Simulation summary

We ran DFT (PBE) on alpha-quartz GeO2 and found that its calculated VBM–CBM gap is 3.17 eV. As measured, GeO2 (P3221) has a band gap of 6.6 eV (hexagonal, quartz type). We ran DFT (PBEsol) on rutile CrO2 in P42/mnm and found that its a-axis length is 4.395 Å and its unit-cell parameter c is 2.889 Å. Measurements on it find a = 4.421 Å (rutile). When Cu2WP2Cl2 in Fmm2 is calculated with SevenNet-0+D3(BJ) (machine-learned potential), the bulk elastic modulus is 24 GPa. When a substitutional Bi impurity at the Se site (Bi_Se) in TaNbSe2Te2 in P-6m2 (1-in-8 replacement) is calculated with DFT (PBE) (remark: doubtful: it includes the strain energy of another functional's geometry), the substitution energy E_sub is 2.21 eV. We ran hybrid DFT (HSE06) on a neutral Nb antisite on the Y site (Nb_Y) (site 1 of 2) in Y2TaNbO8 in C2 (24 atoms per supercell) and found that its calculated largest E_g near the Fermi energy is 2.873 eV, its calculated E_gap (HOMO-LUMO) is 1.316 eV, its total spin moment m_s of the cell is 2 μB and its max. atomic spin moment m_s is 1.642 μB. When orthorhombic SnSe in Pnma is calculated with hybrid DFT (HSE06), the calculated minimum vertical band gap is 1.302 eV. Experiment gives SnSe (Pnma) a smallest direct gap of 1.3 eV (bulk). We ran DFT (LDA) on the (100) surface of TlGaTe2 in I4/mcm (8.4 Å thin film) and found that its ionisation energy is 5.53 eV. When the (11-20) surface of ordered In0.75Ga0.25P in R3m (4.1 Å thin film) is calculated with DFT (PBEsol), the conduction band minimum below the vacuum level is 3.71 eV. When the (110) surface of L10 NiZn in P4/mmm (11.5 Å thin film) is calculated with PBE+D2, the electronic DOS in a window of about ±0.2 eV centered on the Fermi energy is 0.441 states/eV per atom. When a substitutional Au impurity at the Pd site (Au_Pd) in PdCoSi4 in P4/mmm (1-in-4 replacement) is calculated with PET-OMat-S (machine-learned potential), the substitution energy E_sub is 1.38 eV. When the (11-20) surface of wurtzite MgTe in P63mc (11.4 Å film) is calculated with DFT (PBEsol), the surface energy is 0.34 J/m^2. When S substituting for Cl in matlockite (PbFCl) in P4/nmm (1 in 8) is calculated with PBE0@PBE, the calculated largest E_g near the Fermi energy is 2.255 eV, the calculated E_gap (HOMO-LUMO) is 2.192 eV, the total spin moment m_s of the cell is 1 μB and the max. atomic spin moment m_s is 0.429 μB. In experiments on undoped PbFCl (P4/nmm), the band gap is 5.2 eV (single crystal, reflection spectroscopy). When the (110) surface of L10 NiCu in P4/mmm (3.5 Å thin film) is calculated with DFT (PBEsol), the electronic DOS in a window of about ±0.2 eV centered on the Fermi energy is 1.760 states/eV per atom, the spin polarization near the Fermi level is -73.27 % and the max. atomic spin moment m_s is 0.527 μB. We ran DFT (PBE) on B2 PdAl in Pm-3m and found that its electronic DOS in a window of about ±0.4 eV centered on the Fermi energy is 0.343 states/eV per atom. When a sheet of VMo2ReS8 is calculated with rev-vdW-DF2, the mixing energy relative to isostructural Mo3ReS8 and V3ReS8 sheets is -73.11 meV atom⁻¹. We ran DFT (PBEsol) on the (100) surface of SiO2 in P21 (8.7 Å thin film) and found that its conduction band minimum below the vacuum level is 3.09 eV. Experimentally, SiO2 (phase not stated) has an electron affinity of 0.9 eV. We ran DFT (r2SCAN) on GaNbO4 in C2/m and found that its calculated minimum vertical band gap is 4.296 eV. We ran DFT (PBEsol) on a neutral vacancy on the Te sublattice (V_Te) (site 2 of 2) in a sheet of MoSeTe (36-atom cell, μ_i = μ_i(pure element)) and found that its E_form is 1.92 eV. When a neutral vacancy on the Y sublattice (V_Y) in Y2PCl3 in P4/mmm (24-atom cell, μ_i = μ_i(pure element)) is calculated with SevenNet-0 (machine-learned potential), the E_form is 5.49 eV. When the (100) surface of ferroselite (FeSe2) (9.4 Å thin film) is calculated with DFT (PBE) (remark: doubtful), the work function φ is 4.45 eV. We ran DFT (PBEsol) on Mo6PtAl in Pm-3 and found that its a-axis length is 4.943 Å. We ran PET-OMat-S+D3(BJ) (machine-learned potential) on a 2D sheet of HfSSe in C2/m (5 layers thick) and found that its energy of cleavage is 0.42 J/m^2. We ran DFT (PBEsol) on a neutral Ti antisite on the Zr site (Ti_Zr) in ordered Zr0.5Ti0.5C in R-3m (28 atoms per supercell) and found that its electronic DOS in a window of about ±0.4 eV centered on the Fermi energy is 0.169 states/eV per atom. We ran DFT (PBE) on the (010) surface of MnP-type ZrTe in Pnma (7.6 Å thin film) and found that its work function φ is 3.80 eV.